Compound & Space group & Functional & V/N [Å³ per atom] & experiment \\
\hline
In$_3$AlN$_4$ & P3m1 & PET-MAD-S 1.6 (machine-learned potential) & 14.2 & - \\
ScAlO$_3$ (scandium aluminate) & R32 & MACE-MPA-0 (machine-learned potential) & 10.3 & ScAlO3 (Pnma): volume 9.30 Å³/atom (diffraction) \\
Fe3Co2Pt & Cmmm & PBEsol & 11.7 & - \\
CuAgLi$_4$Sb$_2$ & R3m & SevenNet-l3i5 (machine-learned potential) & 17.2 & - \\
Ta$_2$NaKO$_6$ & R3 & PW91 & 14.5 & - \\
tetragonal LaOBiS$_2$ & - & LDA & 21.9 & - \\
Na2PdI2Br4 & I4/mmm & LDA & 29.0 & - \\
MoW & Imma & PET-OMat-S (machine-learned potential) & 16.0 & - \\
Al2PSb & R3m & PBEsol & 24.6 & - \\
CrSr$_3$N$_3$ & P6$_3$/m & PET-OMat-S (machine-learned potential) & 20.3 & - \\
ZrGeSi$_4$N$_8$ & F$\bar{4}$3m & PET-OMAD-S (machine-learned potential) & 9.4 & - \\
GaAlIn2Sc2N6 & No. 8 & PBEsol & 13.4 & - \\
L10 PtNi & - & PBEsol & 12.8 & - \\
BO$_2$N & Pmm2 & SevenNet-0+D3(BJ) (machine-learned potential) & 10.5 & - \\
Ga$_4$As$_3$P & P$\bar{4}$3m & GFN1-xTB (tight binding) & 23.6 & - \\
LiIO$_3$ (lithium iodate) & P6$_3$ & MACE-MPA-0 (machine-learned potential) & 13.9 & volume 13.44 Å³/atom (diffraction) \\
zircon-type hafnium silicate & - & PET-OMat-S (machine-learned potential) & 11.0 & volume 10.73 Å³/atom (diffraction) \\
InBP$_2$ & R3m & PBEsol & 17.9 & - \\
monoclinic hafnium oxide & - & PBE & 11.8 & volume 11.53 Å³/atom (diffraction) \\
MoNbGe$_2$Si$_2$ & P1 & AM05 & 14.6 & - \\
IrTiBr$_6$ & C2 & LDA & 24.6 & - \\
Ag$_3$Li & Fmmm & PBE & 17.2 & - \\
4H(b)-tantalum diselenide & - & PBE+D3(BJ) & 20.9 & volume 21.67 Å³/atom (diffraction) \\
monoclinic molybdenum ditelluride & - & PBE+D3(BJ) & 24.2 & MoTe2 (P63/mmc): volume 24.96 Å³/atom (diffraction) \\
Ga$_2$In$_3$P$_2$As$_3$ & Imm2 & PBEsol & 24.7 & - \\
Li (lithium) & Cmcm & PBE & 20.1 & Li (Im-3m): volume 21.63 Å³/atom (293 K, diffraction) \\
CoFeCrSi & F$\bar{4}$3m & PET-OMat-S (machine-learned potential) & 11.3 & - \\
LaScTaNbO8 & I-4 & rSCAN & 12.4 & - \\
AlGaAs$_2$ & Pmn2$_1$ & GFN1-xTB (tight binding) & 22.8 & - \\
Sn & Imma & PBE & 28.2 & Sn (I41/amd): volume 27.05 Å³/atom (diffraction) \\
SnHgCaSr & I$\bar{4}$m2 & PBEsol & 29.2 & - \\
YCoO3 & R-3c & PBE & 10.4 & - \\